DFT results

LiPt7 (Fm-3m) by r²SCAN → average volume per atom 15 Å³ per atom; vs lab value: volume 14.41 Å³/atom (diffraction)